First-principles data

We ran HSE06 on monoclinic HfAgF7 in P2_1 and found that its theoretical direct band gap is 2.49 eV and its theoretical E_gap with SO coupling is 2.29 eV.
When calcite-type indium orthoborate in R-3c is calculated with r2SCAN, the theoretical direct band gap is 4.03 eV.
When orthorhombic ZrCu2CaO4 in Pbcm is calculated with HSE06, the theoretical direct band gap is 3.53 eV and the theoretical E_gap with SO coupling is 3.51 eV.
We ran HSEsol on PbIn32Sn8S31 in R3 and found that its theoretical direct band gap is 1.47 eV, its theoretical E_gap with SO coupling is 1.26 eV, its density is 5.06 g/cc and its energy relative to the most stable decomposition products is 18 meV per atom.
When tetragonal AgLiCs2Te2 in P-4m2 is calculated with HSE06+D3, the theoretical direct band gap is 2.22 eV, the theoretical E_gap with SO coupling is 1.86 eV, the density is 5.42 g/cc and the energy relative to the most stable decomposition products is -1 meV per atom.
When monoclinic germanium monoarsenide (GeAs) in C2/m is calculated with r2SCANh, the theoretical direct band gap is 1.55 eV, the theoretical E_gap with SO coupling is 1.54 eV, the density is 4.84 g/cc and the energy relative to the most stable decomposition products is 14 meV per atom. Measurements on GeAs (monoclinic layered, C2/m) find a band gap of 0.8 eV (single crystal, 77 K, scanning tunnelling spectroscopy). Measurements on GeAs (tetragonal high-pressure phase (distorted NaCl), quenched, I4mm) find a density of 6.1 g/cm³ (X-ray density).
When Ca2TaN3 in Cmc21 is calculated with r2SCAN, the theoretical direct band gap is 3.40 eV.
We ran HSE06 on Ba2Al2S5 in C2/c and found that its theoretical direct band gap is 4.43 eV, its theoretical E_gap with SO coupling is 4.31 eV, its density is 3.44 g/cc and its energy relative to the most stable decomposition products is 2 meV per atom.
When triclinic strontium metagermanate (SrGeO3) in P-1 is calculated with HSE06, the theoretical direct band gap is 5.25 eV. Experiment gives SrGeO3 (cubic perovskite, Pm-3m) a smallest direct gap of 3.5 eV.
When rocksalt sodium fluoride is calculated with HSE06, the theoretical direct band gap is 8.63 eV. In the lab, it shows a band gap of 11.6 eV (NaCl structure).
When triclinic WFeCoCs3N4 in P1 is calculated with r2SCAN, the theoretical direct band gap is 0.76 eV.
We ran HSE06 on trigonal Al2ZnP2S in P3m1 and found that its theoretical direct band gap is 2.58 eV.
When MgZn4S5 in P3m1 is calculated with HSE06, the theoretical direct band gap is 3.45 eV.
We ran HSE06 on chalcopyrite Ga0.5Al0.5N and found that its theoretical direct band gap is 4.23 eV and its theoretical E_gap with SO coupling is 4.23 eV.
When orthorhombic Cd3Cs2Te4 in Ibam is calculated with HSEsol, the theoretical direct band gap is 2.40 eV, the theoretical E_gap with SO coupling is 2.15 eV, the density is 5.46 g/cc and the energy relative to the most stable decomposition products is -18 meV per atom. In experiments on it, the band gap is 2.45 eV (single crystal, direct, undoped). In experiments on Cd3Cs2Te4 (phase not stated), the density is 5.54 g/cm³.
When tetragonal lithium nitride hydride (Li4NH) in I4_1/a is calculated with HSE06, the theoretical direct band gap is 3.44 eV, the density is 1.25 g/cc and the energy relative to the most stable decomposition products is -4 meV per atom.